Within r²SCAN+U, SrMnGa2O6 (P21/c) is found to have a calculated band gap of 1.70 eV.

Fe4Co4Si3 (I-4m2) was studied in DFT (r2SCAN), where its calculated band gap equals 0.00 eV.

Within hybrid DFT (HSE06), BaSm2MnHPO2F2 (R3m) (remark: 4f levels left out) is found to have a calculated band gap of 2.60 eV.

Within hybrid DFT (HSE06), antiperovskite Mg3SbN is found to have a calculated band gap of 1.41 eV. Measurements on Mg3SbN (Pm-3m) find a smallest direct gap of 1.3 eV (film, 295 K, optical absorption onset).

Within DFT (r2SCAN), YAg (Cmcm) is found to have a calculated band gap of 0.00 eV. Experimentally, YAg (B2 (CsCl type), Pm-3m) has a band gap of 0 eV (a metal, no gap).

Within hybrid DFT (HSE06), K2SnI6 (I4/m) is found to have a calculated band gap of 1.38 eV.

LuTaRu4Sn2 (I41/amd) was studied in DFT (r2SCAN), where its calculated band gap equals 0.00 eV.

Ta2VBi (P4/nmm) was studied in r²SCAN+rVV10, where its calculated band gap equals 0.00 eV.

Within DFT (r2SCAN), Ta4Sn (R-3m) is found to have a calculated band gap of 0.00 eV.

ZnAu2SiS4 (I-4) was studied in HSE06 with spin-orbit coupling, where its calculated band gap equals 1.59 eV.

Within GW (G₀W₀@r²SCAN), half-Heusler TiPtGe (F-43m) (start: r²SCAN) is found to have a calculated band gap of 1.19 eV.

CsLaFe12O20 (F23) was studied in hybrid DFT (HSE06), where its calculated band gap equals 3.94 eV.